compound & symmetry & case & method & remark & theoretical band-gap energy [eV] & experiment \\
\hline
In3PSb2 & P3m1 & - & HSE & - & 0.00 & - \\
MoSTe & - & sheet, two layers, turned 180°, S over Te & HSEsol & - & 0.37 & - \\
trigonal ordered SnS0.5Se1.5 & P3m1 & - & GW (G₀W₀@PBE) & - & 0.98 & - \\
NiPtFe2 & P4/mmm & 3 + 3 superlattice & LDA (VWN) & - & 0.00 & - \\
NbOS & - & sheet, two layers, turned 180°, O over Nb & optB86b-vdW & - & 0.00 & - \\
BaSrTi2O6 & P4mm & 2 + 2 superlattice & HSE & doubtful: the step to a band edge, which was taken from another method's bands, may not hold here & 3.23 & Ba0.5Sr0.5TiO3 (alloy, Pm-3m): optical gap = 3.05 eV (film, spin-coated at 5500 rpm on Si(100), annealed 850 C, reflectance Tauc plot) \\
monoclinic AlScYN3 & P2/m & 1/1 superlattice & GGA-PBEsol & - & 0.18 & - \\
hexagonal ZrHfSO & P-6m2 & 2/2 superlattice & PW91 & - & 0.00 & - \\
germanium diselenide (GeSe2) & - & two-dimensional (2D) nanosheet, parallel-stacked bilayer with Se directly above non-interfacial Se & LDA (VWN)+SOC & - & 0.00 & - \\
trigonal magnesium silicon nitride (MgSiN2) & P3m1 & - & vdW-DF & - & 1.70 & MgSiN2 (wurtzite-type superstructure, orthorhombic, Pna21): band gap = 5.6 eV (powder, X-ray absorption and emission spectroscopy) \\
cobalt dioxide (CoO2) & - & two-dimensional (2D) nanosheet, parallel-stacked bilayer, O on top of O & rev-vdW-DF2 & - & 0.00 & - \\
trigonal HgCd3SeSTe2 & P3m1 & 1/1 superlattice & GGA-PBEsol & - & 0.00 & - \\
monoclinic Al2GaInAsP2Sb & Pm & 1/1 superlattice & HSE & - & 0.67 & - \\
hexagonal GaInO3 & P63/mmc & - & HSE & - & 3.47 & GaInO3 (β-Ga2O3 type, C2/m): band gap = 3.3 eV (approximate) \\
wurtzite GaAs & P63mc & - & HSE06@PBE & - & 1.25 & GaAs (sphalerite, F-43m): band gap = 1.43 eV (at Γ) \\
trigonal ordered SnS0.5Se0.5 & P3m1 & - & vdW-DF-cx & - & 0.00 & - \\
trigonal WMoSSe3 & P3m1 & 1/1 superlattice & GW (G₀W₀@PBE) & - & 1.14 & - \\
cadmium chloride (CdCl2) & - & two-dimensional (2D) nanosheet & HSE & - & 5.39 & - \\
monoclinic Sn2Ge2SSe2Te & Pm & 2/2 superlattice & GW (G₀W₀@PBE) & - & 0.60 & - \\
trigonal Cd4SrBaAs4 & P-3m1 & 2/2 superlattice & GGA-PBEsol & doubtful: the gap is so narrow that the bands may be crossed or inverted & 0.08 & - \\
hexagonal platinum (Pt) & P63/mmc & - & rSCAN & - & 0.00 & Pt (Fm-3m): band gap = 0 eV (a metal, no gap) \\
Sc2In2AlGaN6 & Cm & 1 + 1 superlattice & PBEsol0 & - & 3.50 & - \\
tetragonal Pt2LaGeSi & P4/nmm & - & optB88-vdW & - & 0.00 & - \\
tetragonal Cu4Ag2NiCo & P4/nmm & 2/2 superlattice & GGA-PBEsol & - & 0.00 & - \\